First-principles data

Within r2SCAN, Li2SnGeSe2S2 (Fmm2) is found to have a calculated band gap of 1.69 eV. BaMg₃O₅Sr (No. 44) was studied in r²SCANh, where its calculated band gap equals 2.99 eV. Within rev-vdW-DF2, Y2RuNiZn (Imm2) (+2% biaxial strain in the (001) plane) is found to have a calculated band gap of 0.00 eV. Within HISS, orthorhombic Bi₂O₅Si (No. 36) (-1.5% (100) biaxial strain) is found to have a calculated band gap of 4.79 eV. Within LAK, Al₄GaNi (No. 123) (using the NiAl₄Si cell parameters) is found to have a calculated band gap of 0.00 eV. Within HSE06, Cd₄HgSTe₄ (No. 160) (+1.6% biaxial strain parallel to (0001), zero out-of-plane strain) is found to have a calculated band gap of 0.71 eV. BaCoRhSb₂ (No. 119) was studied in PBEsol+DMFT, where its calculated band gap equals 0.00 eV. Ca3Te2Se (Immm) was studied in DD-RSH-CAM+SOC, where its calculated band gap equals 2.57 eV. NaSnCl3 (R3c) was studied in r²SCAN50, where its calculated band gap equals 6.78 eV. In₄N₃Sb (No. 25) was studied in HSE12s, where its calculated band gap equals 0.00 eV. Within HSE06, BaPdSiZn₂ (No. 107) is found to have a calculated band gap of 0.00 eV. NNbSiW (No. 25) was studied in HSE06, where its calculated band gap equals 0.00 eV. Within HSE06+D3(BJ), HfS₅SeTa₂ (No. 156) is found to have a calculated band gap of 0.00 eV. Within PBEsol+DMFT, Mn₂S₃TeZn₂ (No. 6) is found to have a calculated band gap of 1.03 eV. C₂NbW (No. 38) was studied in HSE06, where its calculated band gap equals 0.00 eV. Within HSE06, Cu₂InSr₂ (No. 71) is found to have a calculated band gap of 0.00 eV. CuRh₂Zr (No. 225) was studied in HSE06, where its calculated band gap equals 0.00 eV. Cu₂Ga₂STe₃ (No. 5) (sheared by +5.4% between the [100] and [010] axes) was studied in r²SCANh, where its calculated band gap equals 1.32 eV. Cd₂Mg₅O₇ (No. 160) was studied in Hartree-Fock, where its calculated band gap equals 10.37 eV. Within HSE06, CsLuS₂ (No. 194) is found to have a calculated band gap of 3.09 eV. Ge₄PdPt (No. 123) was studied in HSE06, where its calculated band gap equals 0.00 eV. CaLa₂NSn (No. 123) was studied in HSE12s, where its calculated band gap equals 0.00 eV. Within DD-r²SCANH, Na2YSbTe4 (P2/m) (on the lattice of Na2LaSbTe4) is found to have a calculated band gap of 1.52 eV. Within DD-RSH-CAM+SOC, Lu₂O₃ (No. 12) is found to have a calculated band gap of 6.89 eV. Measurements on Lu2O3 (Ia-3) find a band gap of 5.79 eV (optical spectra). MnAl (Pm-3m) (-1.6% biaxial strain in the (110) plane) was studied in PBEsol, where its calculated band gap equals 0.00 eV. Within MVS, ordered Hf₃Te₀.₅Se₁.₅ (No. 38) (+1.5% biaxial strain parallel to (001), zero out-of-plane strain) is found to have a calculated band gap of 0.00 eV. Within B3PW91, Al₂GaN₄Sc (No. 65) (-1% (100) biaxial strain) is found to have a calculated band gap of 3.74 eV. Within HSE06, AlInMgO₄ (No. 160) ([0001] axis strained uniaxially by -1%) is found to have a calculated band gap of 4.35 eV. Within HSE06+D3, CCuNO (No. 63) is found to have a calculated band gap of 3.21 eV. AlRbTe₂ (No. 15) was studied in HSE06, where its calculated band gap equals 2.73 eV. Within HSE06, CoMo₂P (No. 38) (using the Ta₂CoP cell parameters) is found to have a calculated band gap of 0.00 eV. Within HSE06, stannite Cu2HgGeTe4 (I-42m) is found to have a calculated band gap of 0.36 eV.